- BaPdSi3 (I4mm), (100) face, 4.4 Å film: HSE06 theoretical band gap 0.0 eV
- Ba2ZnBi2 (C2/c): HISS theoretical widest gap near the Fermi level 0.706 eV, theoretical gap between filled and empty levels 0.706 eV
- AlLaPt (Pnma), Zn substitutional on Pt (ZnPt), 1 in 8: PET-OMat-S (machine-learned potential) substitution energy 2.2 eV
- Mo2SeTe3 (P2/m), I substitutional on Se (ISe), 1 in 4: r2SCAN+rVV10 substitution energy 1.3 eV
- CrFe3Nb2 (P6_3/mmc), Sc substitutional on Nb (ScNb), 1 in 12: r2SCAN (remark: doubtful) substitution energy 0.0 eV
- C4Ge11PSi12Sn4 (Cm): r2SCAN density of states within about 0.4 eV of the Fermi level 0.099 states/eV per atom
- Ag5Al3 (R3m), (11-20) face, 5.8 Å film: r2SCAN work function 4.1 eV
- Mg2MnS6Sc2, (110)-oriented film, about 10 Å thick (on the ordered crystal's own axes): mBEEF ionization energy 5.4 eV
- AlHf4Ni (P4/mcc), (101) face, 4.1 Å film: PBEsol work function 3.8 eV
- Lu2MnSe4 (I41/amd), Hf substituting for Lu, 1 in 8: optPBE-vdW (remark: doubtful: it includes the strain energy of another functional's geometry) substitution energy 1.7 eV
- Ag2AlMn2S6, (010)-oriented film, about 10 Å thick (on the ordered crystal's own axes): HSE06 (remark: doubtful: the cells may be in different spin or electronic states, so their differences needn't come from the stated change) theoretical band gap 0.6 eV
- AuGe2In3Sr3 (P-62m): r2SCAN+SOC density of states within about 0.2 eV of the Fermi level 0.216 states/eV per atom
- In2MgP2 (P6_3/mmc), (10-10) face, 10.2 Å film: PBEsol surface energy 1.2 J/m2
- IrPtSi (F-43m), neutral Pt vacancy, 48-atom cell: HSE06 density of states within about 0.4 eV of the Fermi level 0.276 states/eV per atom
- 8H-CSi, In substitutional on Si (InSi) (site 3 of 4), 3.12% In: PBEsol theoretical widest gap near the Fermi level 1.158 eV, theoretical gap between filled and empty levels 0.000 eV; vs measured: undoped CSi (8-layer polytype, P63mc): band gap 2.8 eV (optical)
- CuGe4Ni3Y2 (P-4m2), neutral Ge vacancy (VGe) (site 2 of 3), 30-atom cell, from the pure elements: PBEsol defect formation energy 1.9 eV
- cubic La2O3 (Ia-3), W substitutional on La (WLa) (site 1 of 2), 1 in 16: AM05 theoretical widest gap near the Fermi level 2.805 eV, theoretical gap between filled and empty levels 0.231 eV; vs measured: La2O3 (C-form, Ia-3): optical gap 5.6 eV (film, onset of strong absorption, UV absorption edge)
- Ba2YCu4O8 (Cmmm), Li substituting for Cu (site 1 of 2), 25% Li: r2SCAN density of states within about 0.4 eV of the Fermi level 0.516 states/eV per atom
- CdHg2SeTe2 (Cmc21), (100) surface, 6.7 Å film: LDA (remark: doubtful: it includes the strain energy of another functional's geometry) surface energy 0.3 J/m2
- Ag3AlAu4 (P4/mmm), (110) face, 6.3 Å film: PBEsol work function 4.7 eV
- pyrochlore O7V2Y2: MS0 (remark: doubtful: the average over energy may be far from the value at the Fermi level itself, and can even change the other way) density of states within about 0.4 eV of the Fermi level 0.122 states/eV per atom
- MoSi3Ti4 (Cmmm), neutral O interstitial (O_i), 32-atom cell, from the pure elements: PBEsol defect formation energy -3.5 eV
- InN (F-43m), Ni substituting for In, 6.25% Ni: BEEF-vdW theoretical gap between filled and empty levels 0.000 eV
- AsGaInN (Cm), neutral Ga on the In site (GaIn) (next to 1 As and 3 N), 32-atom cell, from the pure elements: r2SCAN defect formation energy 0.1 eV